| crystal | space group | measured | functional | remark | result |
|---|---|---|---|---|---|
| alpha-GeTe | R3m | shear modulus = 23.4 GPa (ultrasonic pulse-echo time of flight), Young's modulus = 50.9 GPa (resonant ultrasound spectroscopy at room temperature), Poisson's ratio = 0.25 (rhombohedral, ceramic, 300 K, derived from ultrasonic sound velocities) | BEEF-vdW | - | isotropic shear modulus 17.1 GPa; isotropic Young's modulus 41.9 GPa; isotropic Poisson's ratio 0.224; elastic constant C11 71.8 GPa; elastic constant C12 17.6 GPa; elastic constant C13 15.6 GPa |
| gray arsenic | R3̄m, no. 166 | C11 = 130 GPa (trigonal, single crystal, 298 K) | r2SCAN meta-GGA | it relaxed far from the starting structure | isotropic shear modulus 13.2 GPa; elastic constant C11 114 GPa |
| MgCu2 | Fd-3m | shear modulus = 36 GPa (Voigt average from measured stiffnesses), C11 = 125 GPa, C12 = 71.7 GPa | rev-vdW-DF2 | - | isotropic shear modulus 37.4 GPa; isotropic Young's modulus 98.9 GPa; isotropic Poisson's ratio 0.324; elastic constant C11 131 GPa; elastic constant C12 74.8 GPa; elastic constant C13 74.8 GPa |